Computed values

At the HSE level, a neutral Ni vacancy (site 2 of 2) in Pd2Ni2AgIn5 [P3m1] (30-atom cell) shows a density of electronic states g(E) within roughly 0.4 eV on either side of the Fermi level of 0.330 states/eV per atom.
According to GGA-PBEsol, In3PdTiZr11 [#99] has a density of electronic states g(E) within roughly 0.4 eV on either side of the Fermi level of 1.042 states/eV per atom.
According to GGA-PBEsol, Ir4Mg2SrSi4 [#121] has a density of electronic states g(E) within roughly 0.4 eV on either side of the Fermi level of 0.381 states/eV per atom.
According to HSE, AuCuInSn3 [P3m1] has a density of electronic states g(E) within roughly 0.4 eV on either side of the Fermi level of 0.339 states/eV per atom.
At the GGA-PBEsol level, Mo substituting for Si in TaSi2 [P3212] (1 in 18) shows a density of electronic states g(E) within roughly 0.4 eV on either side of the Fermi level of 0.354 states/eV per atom.
At the r²SCAN level, SnAlGa5 [#123] shows a density of electronic states g(E) within roughly 0.4 eV on either side of the Fermi level of 0.359 states/eV per atom.
According to GGA-PBEsol, P substituting for N in Zr4BN2 [P21/m] (1 in 8) (remark: doubtful: it relaxed to a cell whose proportions differ from the given one's by over 8%) has a density of electronic states g(E) within roughly 0.4 eV on either side of the Fermi level of 0.449 states/eV per atom.
At the GGA-PBEsol level, AlGa3NAs3 [#25] shows a density of electronic states g(E) within roughly 0.4 eV on either side of the Fermi level of 0.061 states/eV per atom.
According to r²SCAN+rVV10, Nb2ZrHfS8 [#12] has a density of electronic states g(E) within roughly 0.4 eV on either side of the Fermi level of 0.351 states/eV per atom.
At the DFT-LDA level, Al substituting for In in φ-AgIn2 [I4/mcm] (1 in 16) (remark: doubtful) shows a density of electronic states g(E) within roughly 0.4 eV on either side of the Fermi level of 0.362 states/eV per atom.
According to rev-vdW-DF2, the Cu_Fe defect (site 1 of 2) in Pd5Fe3 [#123] (16.7% Cu) has a density of electronic states g(E) within roughly 0.4 eV on either side of the Fermi level of 0.789 states/eV per atom, an electron spin polarization in an energy window around EF of -46.58 %, a net spin magnetization integrated over the cell of 17.91 μ_B and a maximum local spin moment of 3.158 μ_B.
At the GGA-PBEsol level, the As_Sn defect in Sn2Sr [#164] (1 in 18) shows a density of electronic states g(E) within roughly 0.4 eV on either side of the Fermi level of 0.217 states/eV per atom.
According to optB88-vdW, the Ti_Al^0 defect in Al2Ti6N [#164] (27-atom cell) has a density of electronic states g(E) within roughly 0.4 eV on either side of the Fermi level of 1.013 states/eV per atom.
At the GGA-PBEsol level, the Sr_La defect (20-fold site) in Co4LaB [#191] (1 in 6) shows a density of electronic states g(E) within roughly 0.4 eV on either side of the Fermi level of 1.139 states/eV per atom, an electron spin polarization in an energy window around EF of -54.69 %, a net spin magnetization integrated over the cell of 20.62 μ_B and a maximum local spin moment of 1.669 μ_B.
According to r²SCAN, a neutral Pd-on-Zr antisite in ZrIr2Pd [P4/mmm] (32-atom cell) has a density of electronic states g(E) within roughly 0.4 eV on either side of the Fermi level of 0.818 states/eV per atom.
At the GGA-PBEsol level, the Sc_Pt^0 defect in ZnAgPt2Sc4 [#166] (32-atom cell) shows a density of electronic states g(E) within roughly 0.4 eV on either side of the Fermi level of 0.839 states/eV per atom.
At the vdW-DF2 level, Sc7P3 [P63mc] shows a density of electronic states g(E) within roughly 0.4 eV on either side of the Fermi level of 1.034 states/eV per atom.
According to HSE, the Si_Zr^0 defect in Al2Zr2Si2C5 [#166] (33-atom cell) has a density of electronic states g(E) within roughly 0.4 eV on either side of the Fermi level of 0.124 states/eV per atom.
According to r²SCAN+rVV10, fct PtCo has a density of electronic states g(E) within roughly 0.4 eV on either side of the Fermi level of 0.822 states/eV per atom, an electron spin polarization in an energy window around EF of -63.97 % and a maximum local spin moment of 2.160 μ_B. Experiment gives it an ordered moment of 1.7 μB (for Co, on a powder).
According to HSE12s, the Pt_Ag defect in Al5Ga2Ag [#12] (1 in 4) has a density of electronic states g(E) within roughly 0.4 eV on either side of the Fermi level of 0.305 states/eV per atom.
According to HSE, CuIr2O6 [#136] has a density of electronic states g(E) within roughly 0.4 eV on either side of the Fermi level of 0.394 states/eV per atom.
According to HSE, the In_Mg defect in Au2YMg [#194] (1 in 8) has a density of electronic states g(E) within roughly 0.4 eV on either side of the Fermi level of 0.436 states/eV per atom.
At the r²SCAN level, Au8Ag3Al2 [Cmmm] shows a density of electronic states g(E) within roughly 0.4 eV on either side of the Fermi level of 0.281 states/eV per atom.
According to r²SCAN+D3(BJ), the Cl_Se defect (site 1 of 2) in ZnY4Se3 [#139] (1 in 12) has a density of electronic states g(E) within roughly 0.4 eV on either side of the Fermi level of 0.404 states/eV per atom.
At the AM05 level, the In_i^0 defect in Sn4InNi2Y4 [#2] (33-atom cell) shows a density of electronic states g(E) within roughly 0.4 eV on either side of the Fermi level of 0.529 states/eV per atom.
According to HISS, the Se_i^0 defect in Pt4HfSe10 [#164] (45-atom cell) has a density of electronic states g(E) within roughly 0.4 eV on either side of the Fermi level of 0.079 states/eV per atom.
At the HSE level, SnMnAg2S4 [#121] shows a density of electronic states g(E) within roughly 0.4 eV on either side of the Fermi level of 0.000 states/eV per atom and a maximum local spin moment of 4.491 μ_B.
At the HSE03 level, Mn4Al13Si4 [I-4m2] shows a density of electronic states g(E) within roughly 0.4 eV on either side of the Fermi level of 0.362 states/eV per atom, an electron spin polarization in an energy window around EF of 1.22 % and a maximum local spin moment of 3.106 μ_B.
At the r²SCAN+rVV10 level, Mg6FePd5In2 [C2/m] (far pair) shows a density of electronic states g(E) within roughly 0.4 eV on either side of the Fermi level of 0.375 states/eV per atom, an electron spin polarization in an energy window around EF of -7.45 %, a net spin magnetization integrated over the cell of 4.956 μ_B and a maximum local spin moment of 2.841 μ_B.
According to r²SCAN, TiRh7 [Fm-3m] has a density of electronic states g(E) within roughly 0.4 eV on either side of the Fermi level of 0.952 states/eV per atom.
At the GGA-PBEsol level, a neutral Cu vacancy in Sc4PdCu2Ga [R-3m] (32-atom cell) shows a density of electronic states g(E) within roughly 0.4 eV on either side of the Fermi level of 0.778 states/eV per atom.
According to GGA-PBEsol, the Ga_Al^0 defect in Al2Ga3Sr3 [#11] (32-atom cell) has a density of electronic states g(E) within roughly 0.4 eV on either side of the Fermi level of 0.393 states/eV per atom.